Calculated properties

At the SCAN level, Cs₂PbZn₂S₄ in C2/m (+1.6% biaxial strain in the (001) plane) shows an electron effective mass m* of 0.50 mₑ.
At the GGA-PBEsol level, Ti₃GaN₂ in P6₃/mmc (remark: without LO-TO splitting) shows a highest phonon wavenumber at q = 0 (without LO–TO splitting) of 589 cm⁻¹.
According to HSEsol, Pt₅PbGe in P4/mmm has a calculated band gap of 0.0 eV.
According to PBEsol+DMFT, Ba₂ScFeO₆ in P4/mmm (P4/mmm order with 67% unlike pairs) has a calculated band gap of 0.0 eV.
According to LDA, Ti₂PtSe₆ in C2/m (at 1.5 GPa) has a calculated band gap of 0.0 eV.
At the HSE06 level, Hg₂MgSTe₂ in I-4m2 shows a calculated band gap of 1.0 eV.
According to r²SCAN, Ba4MgO5 in I4/m has a calculated minimum vertical band gap of 2.702 eV.
At the r2SCAN+rVV10 level, MoSn₃S₇Te in P3m1 shows a density of 4.871 g cm⁻³, a mean nearest-neighbour (NN) spacing of 2.568 Å, an a-axis length of 3.611 Å and an avg. NN distance at the Mo site (6 neighbors) of 2.488 Å.
At the r²SCAN level, KGa₆ in Pm-3m shows a heat of formation of 0.0 eV per atom.
According to SevenNet-0 (machine-learned potential), NaAgF₃ in Pm-3m has a θD^el of 199.2 K.
At the PET-OMat-S (machine-learned potential) level, ReCoGe in P-62m shows a heat of formation of 0.1 eV per atom.
At the RPA@r2SCAN level, In₂SbSe in R-3m (remark: doubtful: it includes the strain energy of another functional's geometry) shows a heat of formation of -0.3 eV per atom.
At the BEEF-vdW level, Hf₃Co₂Ni₂Si₅ in Pmm2 shows a density of states within about 0.4 eV of the Fermi energy of 0.573 states/eV per atom.
According to optB88-vdW, MnPt₂Sb in I4/mmm has a density of states within about 0.2 eV of the Fermi energy of 0.595 states/eV per atom, a ⟨vF⟩ of 4.229 10⁵ m/s, an electron spin polarization in an energy window around EF of -12.29 % and a largest atomic spin magnetic moment of 3.791 Bohr magnetons.
At the HSE06 level, L12 CrPt₃ in Pm-3m shows a compression modulus of 208 GPa.
According to DD-r2SCANH, Ga4Se3S in Pm has a calculated band gap of 2.5 eV.
According to MACE-MPA-0 (machine-learned potential), In₃Al₂Sb₃As₂ in Cm (+1% biaxial strain in the (001) plane) has a strain-induced change in total energy of 1.329 meV/atom and a mean in-plane normal stress in the tension-positive convention of 0.693 GPa.
According to MACE-MPA-0 (machine-learned potential), wolframite-type scandium tantalate in P2/c has a heat of formation of -3.4 eV per atom.
According to r²SCAN, Tl3GaAlSb5 in Imm2 (+1.6% biaxial strain in the (010) plane) has an a-axis length of 4.637 Å, a lattice parameter b of 4.515 Å, a cell parameter along the c axis of 33.05 Å, a density of 6.329 g cm⁻³, a mean nearest-neighbour (NN) spacing of 2.786 Å and a minimum first-shell coordination distance d_min of Ga of 2.712 Å.
According to PBEsol+DMFT, VFePd4 in Cmmm has a largest lasting magnetic moment of any d shell in the paramagnetic regime of 2.282 Bohr magnetons and a largest instantaneous d-electron local moment of 2.618 Bohr magnetons.
According to HSE06+D3, I₂Br in C2 (+1% uniaxial strain along [100]) (remark: doubtful: it relaxed to a cell whose proportions differ from the given one's by over 8%) has an electron effective mass m* of 0.95 mₑ.
According to SCAN+rVV10, YInAl₂N₄ in C2/m (remark: doubtful) has an orientationally averaged effective hole mass (harmonic average) of 0.988 mₑ.
At the HSE06 level, hexagonal Al₄SiC₄ shows a calculated minimum vertical band gap of 2.714 eV. Experimentally, Al4SiC4 (P63mc) has a smallest direct gap of 3.2 eV (hexagonal wurtzite-type Al4SiC4, phase modulated spectroscopic ellipsometry).
At the HSE06 level, Al₄PAsSb₂ in Cm (+3% uniaxial strain along [001]) shows a longest As–X distance (X = first-shell neighbor) of 2.495 Å and a ⟨ε⊥⟩ of -0.730 %.
At the HSE06 level, TiCo in Pm-3m shows a magnetic moment per atom of 0.5 μ_B/atom.
At the HSE06 level, C₉Fe₃O₉Te₂ in P-1 (at 1 GPa) (remark: doubtful) shows an orientationally averaged effective hole mass (harmonic average) of 4.121 mₑ.
According to r²SCAN, Mg₃Nb₂O₈ in C2/m (-1% uniaxial strain along [100]) has an a-axis length of 10.37 Å, a lattice parameter b of 6.085 Å, a cell parameter along the c axis of 5.168 Å, a density of 4.223 g cm⁻³, a mean nearest-neighbour (NN) spacing of 1.905 Å and a minimum first-shell coordination distance d_min of Mg of 2.064 Å.
At the rSCAN level, TiSn₃S₆Te₂ in P3m1 (remark: doubtful: it includes the strain energy of another functional's geometry) shows a heat of formation of -0.6 eV per atom.
According to Stillinger-Weber (force field), Zn₄TeSSe₂ in Pm (Pm order with 46% unlike pairs) has a ΔE relative to the Pm ordered structure (62% unlike pairs) of -5.671 meV/atom.
At the LDA level, CoNi₂In₃ in P-3m1 shows a magnetic moment per atom of 0.0 μ_B/atom.
According to HISS, MnIr₃ in I4/mmm (spins up-up-down) has a magnetic moment per atom of 0.3 μ_B/atom.
At the GGA-PBEsol level, Y₄PSe₂Te in P2/m shows a calculated band gap of 0.0 eV.